PET-OMat-S (machine-learned potential) gives Ta2AsP (space group Imm2) a volume of 17 Å³ per atom.

DFT (r2SCAN) predicts that Mn<sub>3</sub>Co<sub>3</sub>Sn<sub>2</sub> (space group Amm2, orthorhombic) (-2% biaxial strain in the (001) plane) (remark: doubtful) has a volume of 15 Å³ per atom.

DFT (PBEsol) gives Pb<sub>6</sub>Se<sub>3</sub>TeS<sub>2</sub> (space group P2, monoclinic) a volume of 28 Å³ per atom.

PET-OMat-S (machine-learned potential) gives monoclinic Cu<sub>2</sub>GeS<sub>3</sub> (space group Cc, monoclinic) a volume of 19 Å³ per atom.

PBE+D3(BJ) predicts that InAlSb<sub>2</sub> (space group P-4m2, tetragonal) has a volume of 32 Å³ per atom.

DFT (r2SCAN) predicts that Be<sub>3</sub>CaO<sub>4</sub> (space group I-42m, tetragonal) has a volume of 9 Å³ per atom.

DFT (PBEsol) gives L12 Fe3Al (space group Pm-3m) a volume of 12 Å³ per atom.

When Nb (Im-3m) is measured, the volume is 18.56 Å³/atom (diffraction). DFT (PBEsol) predicts that body-centered cubic Nb has a volume of 18 Å³ per atom.

CHGNet 0.3.0+D3(BJ) (machine-learned potential) predicts that Zr<sub>3</sub>Se<sub>2</sub>S<sub>4</sub> (space group P-1, triclinic) (-0.5% biaxial strain in the (001) plane) has a volume of 23 Å³ per atom.

SevenNet-0 (machine-learned potential) gives MgZnO<sub>2</sub> (space group Cm, monoclinic) a volume of 12 Å³ per atom.

GFN1-xTB (tight binding) gives InGaP<sub>2</sub> (space group P3m1, trigonal) (+0.8% biaxial strain in the (0001) plane) a volume of 24 Å³ per atom.

Measurements on unstrained La (Fm-3m) find a volume of 37.03 Å³/atom (diffraction). DFT (LDA) gives hcp La (+1.6% biaxial strain in the (0001) plane) a volume of 33 Å³ per atom.